First-principles data

compound; space group; system; experimental value; functional; remark; computed smallest direct gap [eV]
cristobalite-type BPO₄; -; r2SCAN-optimized structure; -; G₀W₀@r²SCAN; -; 11.50
TiAg₂Cs₂S₄; P4₂/mcm; at the r2SCAN+rVV10 geometry; -; HSE06; -; 2.88
NaInSe2; R-3m; -; -; r²SCAN+D3; -; 1.76
o-SiP; -; -; band gap = 1.71 eV; B3LYP; it relaxed far from the starting structure; 3.07
monoclinic VAg₃O₄; -; r2SCAN-optimized structure; -; DD-RSH-CAM with spin-orbit coupling; -; 3.20
Na2Te; Fm-3m; -; -; revPBE+D3; -; 2.41
α-Mo₃Bi₂O₁₂; -; -; band gap = 2.88 eV; HSEsol; -; 3.74
RuO₂; P4₂/mnm; -; -; HSE06+D3; -; 0.59
B3 BeTe; -; r2SCAN-optimized structure; smallest direct gap = 4.1 eV (298 K); HSE06 with spin-orbit coupling; -; 4.12
demicheleite-(Br) (BiSBr); -; at the r2SCAN+rVV10 geometry; BiSBr (Pnma): smallest direct gap = 2.25 eV (nanostructure, optical absorption); QSGW with the vertex; -; 3.16
Bi₂I₄O₁₃; P2₁2₁2₁; r2SCAN-optimized structure; -; G₀W₀@r²SCAN; -; 5.01
Ca10Ge16B6O51; Pba2; on the r2SCAN structure; -; G₀W₀@HSE06; -; 6.64
BiBa₆B₃S₁₂; P2₁/c; at the r2SCAN+rVV10 geometry; -; HSE06; -; 3.46
WNa₂O₄; Fd-3m; -; -; HSE06+D3; -; 6.88
matlockite-type BiOBr; -; -; smallest direct gap = 3.0 eV (293 K, optical absorption); r²SCAN; -; 2.86
perovskite CoHoO₃; -; -; -; LDA; 4f levels left out; 0.28
Tl2SeO4; Pnma; -; -; PBE0; it relaxed far from the starting structure; 5.51
Cu₂SrO₂; I4₁/amd; r2SCAN-optimized structure; band gap = 3.3 eV; PBE0; -; 3.88
Mg₃Sb₂; P-3m1; at the r2SCAN+rVV10 geometry; -; G₀W₀@HSE06; -; 2.10
NaScSe₂O₆; Pnma; -; optical gap = 5.5 eV (298 K, UV-vis diffuse reflectance); r²SCAN0; -; 6.56
PdI₂O₆; Pbca; at the r2SCAN+rVV10 geometry; -; LC-ωPBE; -; 8.64
rock-salt HoN; -; -; HoN (Fm-3m): smallest direct gap = 1.48 eV (film, optical spectroscopy); HSE06; 4f levels left out; 1.35
BeBr₂; Ibam; -; -; vdW-DF-cx; -; 5.45
diamond-cubic Ge; Fd-3m; -; -; r²SCAN0; -; 1.70